First-principles data

## EuZn₂P₂ (space group P-3m1)
BLYP results
lattice parameter along the a axis: 4.181 Å
length of lattice vector c: 7.038 Å
experiment: a = 4.085, c = 7.002 Å (trigonal anti-La2O3 (CaAl2Si2) type, single crystal, 213 K, single-crystal X-ray diffraction)

## cubic Ag₂WO₄
PBE+D3 results
remark: D3 may have made this false
lattice parameter along the a axis: 9.375 Å
experiment: a = 9.35 Å (powder)

## NiSO₄·H₂O (space group C2/c)
DFT-PBEsol results
lattice parameter along the a axis: 6.647 Å
b: 7.717 Å
length of lattice vector c: 7.365 Å
lattice angle β: 116.70 °
experiment: a = 6.829, b = 7.605, c = 7.463 Å (monoclinic kieserite type (alpha), single crystal, 293 K, C2/c setting, single-crystal XRD, on the paper's own axes)

## spinel ZnMn₂O₄
vdW-DF-cx results
lattice parameter along the a axis: 5.686 Å
length of lattice vector c: 9.235 Å
experiment: a = 8.087 Å (tetragonally distorted spinel)

## argyrodite-type Ag₈SiS₆ (space group Pna2₁)
HSEsol results
lattice parameter along the a axis: 14.915 Å
b: 7.385 Å
length of lattice vector c: 10.455 Å
experiment: a = 15.058, b = 7.436, c = 10.541 Å (298 K, powder XRD, on the paper's own axes)

## B1 HfN
vdW-DF-cx results
lattice parameter along the a axis: 4.511 Å
experiment: a = 4.525 Å

## Te-I
optB88-vdW results
lattice parameter along the a axis: 4.469 Å
length of lattice vector c: 6.005 Å
experiment: a = 4.46 Å (trigonal)

## powellite (CaMoO₄)
rVV10 results
lattice parameter along the a axis: 5.258 Å
length of lattice vector c: 11.457 Å
experiment: a = 5.224, c = 11.428 Å (298 K, diffraction)

## SiI₄ (space group Pa-3)
vdW-DF-cx results
lattice parameter along the a axis: 11.762 Å
experiment: a = 11.99 Å (cubic, X-ray diffraction)

## PrPt (space group Pnma)
vdW-DF2 results
lattice parameter along the a axis: 7.682 Å
b: 4.751 Å
length of lattice vector c: 5.966 Å

## TbPO4 (space group I41/amd)
PBE+D3 results
lattice parameter along the a axis: 6.943 Å
length of lattice vector c: 6.066 Å
experiment: a = 6.94, c = 6.068 Å (tetragonal)

## defect chalcopyrite ZnGa₂S₄
DFT-HSE06 results
lattice parameter along the a axis: 5.343 Å
length of lattice vector c: 10.428 Å
experiment: a = 5.274, c = 10.44 Å (thiogallate)

## Sn₄As₃ (space group R-3m)
DFT-HSE06 results
lattice parameter along the a axis: 4.092 Å
length of lattice vector c: 37.061 Å
experiment: a = 4.09, c = 36.06 Å (laitakarite type)

## BaAg₂SnS₄ (space group I222)
SCAN results
lattice parameter along the a axis: 6.830 Å
b: 7.222 Å
length of lattice vector c: 8.204 Å
experiment: a = 6.885, b = 7.122, c = 8.136 Å (single crystal, single-crystal X-ray diffraction, on the paper's own axes)

## A15 Nb3Ge (space group Pm-3n)
r²SCAN0 results
lattice parameter along the a axis: 5.122 Å
experiment: a = 5.174 Å (A15, neutron irradiated to 3.4e19 n/cm2, disordered, X-ray diffraction)

## Tl₂Te (space group C2/c)
AM05 results
lattice parameter along the a axis: 15.825 Å
b: 8.964 Å
length of lattice vector c: 31.383 Å
lattice angle β: 99.22 °

## AlB2-type MgB₂
DFT-PBEsol results
lattice parameter along the a axis: 3.063 Å
length of lattice vector c: 3.499 Å
experiment: a = 3.085, c = 3.52 Å (X-ray diffraction)